First-principles data

compound & space group & case & measured & functional & remark & result \\
\hline
Hf2ZrPbSe8 & P3m1 & - & - & vdW-DF2 & - & DOS near E$_{F}$ (about ±0.4 eV) 0.274 states/eV per atom \\
Cs$_{3}$RbAs$_{4}$H$_{4}$ & P1, No. 1 & P = 3 GPa & - & HSE06 hybrid DFT & without LO-TO splitting & highest Γ-point phonon frequency 2041 cm⁻¹ \\
α-elemental nitrogen & Pa-3, No. 205 & P = 2 GPa & - & HSE06+D3 & doubtful: two programs disagree under rVV10 & shortest N–X distance (X in the first shell) 1.101 Å; distance from N to its farthest first-shell neighbor 1.101 Å; relative volume change -20.33 % \\
tetragonal silicon(IV) sulfide & I-42d, No. 122 & under biaxial strain of -1.6% in the (001) plane & unstrained SiS2 (bulk chain structure of edge-sharing tetrahedra, Ibam): highest zone-centre phonon 630 cm⁻¹ (Raman) & PET-OMat-S (machine-learned potential) & without LO-TO splitting & highest Γ-point phonon frequency 528 cm⁻¹ \\
Sc2PbS4 & R-3m & - & - & rVV10 & - & calculated VBM–CBM gap 0.00 eV \\
strontium silver sulfide SrAg$_{2}$S$_{2}$ & P-3m1, No. 164 & - & - & DFT-LDA & without LO-TO splitting & highest Γ-point phonon frequency 271 cm⁻¹ \\
Ti$_{4}$Zn intermetallic & I4/mmm, No. 139 & under biaxial strain of +2.4% in the (100) plane & - & DFT-LDA & - & DOS near E$_{F}$ (about ±0.2 eV) 1.320 states/eV per atom \\
Ti$_{4}$RhAu$_{3}$ intermetallic & I4/mmm, No. 139 & - & - & DFT (PBEsol) & - & DOS near E$_{F}$ (about ±0.2 eV) 1.098 states/eV per atom; G$_{VRH}$ 70.79 GPa; Hill-averaged Young's modulus 187.4 GPa; C$_{11}$ 253.9 GPa; C$_{12}$ 124.2 GPa; C$_{13}$ 141.3 GPa \\
cadmium mercury zinc selenide CdHg$_{2}$Zn$_{2}$Se$_{5}$ & R3m, No. 160 & - & - & SevenNet-0 (machine-learned potential) & - & V/N 27.7 A^3/atom \\
rubidium cesium gallium fluoride RbCsGaF$_{5}$ & Pmmm, No. 47 & - & - & r2SCAN+D4 & - & lowest ω$_{opt}$(Γ) (< 0 if imaginary) 54.33 cm⁻¹; direction-averaged optical dielectric constant 2.002; long-wavelength refractive index n$_{∞}$ averaged over polarisation directions 1.415 \\
TaNbCo$_{3}$Ag intermetallic & R3m, No. 160 & - & - & DFT-LDA & - & DOS near E$_{F}$ (about ±0.2 eV) 1.146 states/eV per atom \\
NbPtZn intermetallic & P-6m2, No. 187 & - & - & PET-MAD-S 1.6 (machine-learned potential) & - & lowest ω$_{opt}$(Γ) (< 0 if imaginary) 79.23 cm⁻¹ \\
titanium aluminum carbide Ti$_{3}$AlC & Pm-3m, No. 221 & under biaxial strain of +1.2% in the (001) plane & - & r2SCAN meta-GGA & without LO-TO splitting & highest Γ-point phonon frequency 704 cm⁻¹ \\
YAgSeS & P3m1, No. 156 & under biaxial strain of +1% in the (0001) plane & - & DFT (PBEsol) & - & V/N 23.9 A^3/atom \\
rock salt indium monoarsenide & Fm-3m, No. 225 & -3% [110] uniaxial strain & unstrained InAs (F-43m): highest zone-centre phonon 221.8 cm⁻¹ (polycrystal, 295 K, micro-Raman) & r2SCAN meta-GGA & without LO-TO splitting & highest Γ-point phonon frequency 126 cm⁻¹ \\
Ga3AlSbN3 & Pm & - & - & r2SCAN meta-GGA & without LO-TO splitting & highest Γ-point phonon frequency 781 cm⁻¹ \\